Calculated properties

| formula | space group | system | method | remark | result | experiment |
|---|---|---|---|---|---|---|
| ScAgO2 | P63/mmc, No. 194 | - | HSEsol | - | computed maximum bandgap in the neighbourhood of the Fermi energy 3.472 eV; computed E_LUMO − E_HOMO 3.472 eV | ScAgO2 (R-3m): optical gap = 3.8 eV (powder, diffuse reflectance) |
| CdZn2O3 | P3m1, No. 156 | neutral V_O center (next to 3 Cd and 1 Zn), simulation box of 24 atoms | PBE0@PBE | - | computed maximum bandgap in the neighbourhood of the Fermi energy 2.378 eV; computed E_LUMO − E_HOMO 2.378 eV | - |
| BiTeCl | P63mc, No. 186 | neutral V_Cl center, 24-atom supercell, +1.6% in-plane biaxial strain, (0001)-oriented in the ordered crystal's frame | PBE+D3(BJ) | doubtful: the moment doesn't fit the electron count, so bands are partly filled on this k-mesh | computed maximum bandgap in the neighbourhood of the Fermi energy 0.743 eV; computed E_LUMO − E_HOMO 0.000 eV | BiTeCl (P63mc): band gap = 0.77 eV (an absorption edge that doping may raise slightly, at 5 K, by infrared transmission, on thin flakes) |
| ScIn3O6 | R3, No. 146 | - | GGA-PBE | - | computed maximum bandgap in the neighbourhood of the Fermi energy 2.064 eV; computed E_LUMO − E_HOMO 2.064 eV | - |
| MgCdZn4O5Cl | P1, No. 1 | long dopant–dopant distance | GGA-PBEsol | - | computed maximum bandgap in the neighbourhood of the Fermi energy 0.800 eV; computed E_LUMO − E_HOMO 0.000 eV | - |
| Pb2ZrTiO6 | Imm2, No. 44 | - | HSEsol | - | computed maximum bandgap in the neighbourhood of the Fermi energy 3.644 eV; computed E_LUMO − E_HOMO 3.644 eV | - |
| Ge3Si3N8 | P31c, No. 159 | - | GGA-PBE | - | computed maximum bandgap in the neighbourhood of the Fermi energy 3.369 eV; computed E_LUMO − E_HOMO 3.369 eV | - |
| AlBNP | P3m1, No. 156 | Sn_Al center, 1/9 substitution | GGA-PBEsol | - | computed maximum bandgap in the neighbourhood of the Fermi energy 0.456 eV; computed E_LUMO − E_HOMO 0.000 eV | - |
| Ba2ZrHfO6 | P4/mmm, No. 123 | - | HSE06@PBE | - | computed maximum bandgap in the neighbourhood of the Fermi energy 5.172 eV; computed E_LUMO − E_HOMO 5.172 eV | - |
| Hf2ZrTiO8 | Cmmm, No. 65 | - | LDA+U | - | computed maximum bandgap in the neighbourhood of the Fermi energy 2.715 eV; computed E_LUMO − E_HOMO 2.715 eV | - |
| GeSi3 | P3m1, No. 156 | - | r²SCAN | - | computed maximum bandgap in the neighbourhood of the Fermi energy 0.533 eV; computed E_LUMO − E_HOMO 0.533 eV | - |
| SnSi3 | R3, No. 146 | - | GGA-PBE | - | computed maximum bandgap in the neighbourhood of the Fermi energy 0.313 eV; computed E_LUMO − E_HOMO 0.313 eV | - |
| Mg2Ga3AlO8 | Cm, No. 8 | neutral V_O center (site 6 of 6), simulation box of 28 atoms | HSE06@PBE | - | computed maximum bandgap in the neighbourhood of the Fermi energy 2.548 eV; computed E_LUMO − E_HOMO 2.548 eV | - |
| alpha-Si3N4 | P31c | Ga substituting for Si (site 1 of 2), 1 in 12 | GGA-PBEsol | - | computed maximum bandgap in the neighbourhood of the Fermi energy 4.601 eV; computed E_LUMO − E_HOMO 0.000 eV | undoped Si3N4 (P31c): optical gap = 5.6 eV (powder, diffuse reflectance edge) |
| rock-salt AgCl | - | Pb_Ag center, 1/16 substitution | PBE+D3(BJ) | - | computed maximum bandgap in the neighbourhood of the Fermi energy 1.095 eV; computed E_LUMO − E_HOMO 0.000 eV | undoped AgCl (Fm-3m): band gap = 3.2 eV (298 K) |
| Zr3N4 | I41/amd, No. 141 | C_N center, 1/16 substitution | r²SCAN+D3(BJ)-ATM | doubtful: the cell isn't fully relaxed | computed maximum bandgap in the neighbourhood of the Fermi energy 0.210 eV; computed E_LUMO − E_HOMO 0.000 eV | undoped Zr3N4 (cubic (c-Zr3N4), I-43d): band gap = 1.6 eV |
| InGaO3 | R32, No. 155 | - | GGA-PBEsol | - | computed maximum bandgap in the neighbourhood of the Fermi energy 1.669 eV; computed E_LUMO − E_HOMO 1.669 eV | InGaO3 (β-Ga2O3 type, C2/m): band gap = 3.3 eV (approximate) |
| SnGeC2 | P3m1 | - | GGA-PBE | - | computed maximum bandgap in the neighbourhood of the Fermi energy 1.321 eV; computed E_LUMO − E_HOMO 1.321 eV | - |
| SiGe5N8 | Pm, No. 6 | neutral V_N center (site 3 of 8), simulation box of 28 atoms | HSEsol | - | computed maximum bandgap in the neighbourhood of the Fermi energy 1.224 eV; computed E_LUMO − E_HOMO 0.000 eV | - |
| ZnAl2O4 spinel | Fd-3m | Ga substituting for Zn, 12.5% Ga | GGA-PBEsol | - | computed maximum bandgap in the neighbourhood of the Fermi energy 3.694 eV; computed E_LUMO − E_HOMO 0.000 eV | - |
| Al2AsPO8 | I-4, No. 82 | neutral V_Al center, simulation box of 24 atoms | HSE06@PBE | - | computed maximum bandgap in the neighbourhood of the Fermi energy 3.028 eV; computed E_LUMO − E_HOMO 1.884 eV; net spin magnetic moment per cell 3 μB; max. atomic spin moment ms 0.452 μB | - |
| Al3GaO6 | Cm, No. 8 | - | DFT-LDA | - | computed maximum bandgap in the neighbourhood of the Fermi energy 3.522 eV; computed E_LUMO − E_HOMO 3.522 eV | Al3GaO6 (alloy, R-3c): band gap = 7.88 eV (film, XPS energy-loss onset) |
| Al3PAs2 | Imm2, No. 44 | neutral V_Al center (next to 2 As and 2 P), simulation box of 30 atoms | r²SCAN+rVV10 | - | computed maximum bandgap in the neighbourhood of the Fermi energy 1.623 eV; computed E_LUMO − E_HOMO 0.000 eV | - |
| Mg2Br3I | P3m1, No. 156 | - | r²SCAN | - | computed maximum bandgap in the neighbourhood of the Fermi energy 3.811 eV; computed E_LUMO − E_HOMO 3.811 eV | - |